Simulation summary

GW (G0W0@PBE) run on AlAsIn2P2 (space group P3m1, no. 156), (0001)-plane biaxial strain: +3%, cell clamped out of plane finished: theoretical lowest direct bandgap = 0.861 eV
HSE06 run on Bi2ClLaO4 (space group P4/mmm, no. 123) finished: theoretical lowest direct bandgap = 2.652 eV; vs experiment: Bi2ClLaO4 (P21/c): band gap 2.79 eV (powder, optical absorption edge)
PBEsol run on Ca2OS (space group P4/mmm, no. 123), fixed Cd2SO cell finished: theoretical lowest direct bandgap = 1.945 eV
HSE06 run on fluorite CdF2 (space group Fm-3m), on the lattice of CaF2 finished: theoretical lowest direct bandgap = 5.714 eV; vs experiment: unstrained CdF2 (Fm-3m): smallest direct gap 8.4 eV
GLLB-SC run on tin(II) sulfide, 2D sheet, uniaxial strain of +1.6% parallel to the shortest primitive vector (remark: doubtful: the k-points may have missed a band edge, or a crossing of bands) finished: theoretical lowest direct bandgap = 2.371 eV
PBEsol run on zinc indium scandium oxide Zn4InScO7 (space group P63/mmc, no. 194) finished: theoretical lowest direct bandgap = 1.383 eV
mBJ run on AsNa6PSe8 (space group P-4, no. 81), (001)-plane biaxial strain: +1.5%, cell clamped out of plane finished: theoretical lowest direct bandgap = 1.547 eV
PBE run on ReO3-type tungstic oxide, (001) in-plane biaxial strain of -1.5% finished: theoretical lowest direct bandgap = 1.613 eV; vs experiment: unstrained WO3 (P21/c): smallest direct gap 3.5 eV (direct optical gap, photoelectrochemical)
HSE06 run on Pb2SnTiO6 (space group P4mm) finished: theoretical lowest direct bandgap = 3.501 eV
HSE06 run on yttrium scandium gallium nitride Y2Sc5GaN8 (space group P4/mmm, no. 123), (001) in-plane biaxial strain of -2% finished: theoretical lowest direct bandgap = 1.089 eV
r2SCAN run on gallium aluminum phosphide GaAl2P3 (space group P3m1, no. 156), (11-20)-plane biaxial strain: -1.5%, cell clamped out of plane finished: theoretical lowest direct bandgap = 2.586 eV
vdW-DF-C09 run on potassium manganese oxide K6MnO4 (space group P63mc, no. 186), magnetic moments reversed on every other (0001) plane (remark: doubtful: the gap is so narrow that the bands may be crossed or inverted) finished: theoretical lowest direct bandgap = 0.064 eV